Calculated properties

Compound  Symmetry  System  Method  Remark  Highest optical phonon frequency at Γ [cm^-1]  expt.
Cu$_3$Ru  P4/mmm  -  PBEsol  without LO-TO splitting  258  -
In$_2$TeS  Fmmm  -  PBEsol  without LO-TO splitting  299  -
Ru$_2$PbBaO$_6$  Imm2  -  SevenNet-0 (machine-learned potential)  without LO-TO splitting  495  -
chromium trichloride  -  freestanding sheet  MACE-MPA-0 (machine-learned potential)  without LO-TO splitting  354  -
MoVSi$_4$  C2/m  -  SevenNet-0 (machine-learned potential)  without LO-TO splitting  353  -
ZrN  Fm-3m  on the lattice of TiN  PBEsol  without LO-TO splitting  739  -
Ga$_2$InP$_2$As  P3m1  at 4 GPa  PET-MAD-S 1.6 (machine-learned potential)  without LO-TO splitting  377  -
Hg2Nb2O7  Fd-3m  +1% biaxial strain in the (001) plane, other dimensions held  PBEsol  without LO-TO splitting  848  -
HgSnSe2  R-3m  -  MACE-MPA-0 (machine-learned potential)  without LO-TO splitting  124  -
Na5Cl4Br  R-3m  -  PBEsol  without LO-TO splitting  242  -
Cs2PtC2  P-3m1  -  PBE  without LO-TO splitting  1777  highest zone-centre phonon = 1835 cm⁻¹ (powder, Raman)
gallium antimonide  -  -  TPSS  without LO-TO splitting  212  highest zone-centre phonon = 225.6 cm⁻¹ (zinc blende, Raman scattering)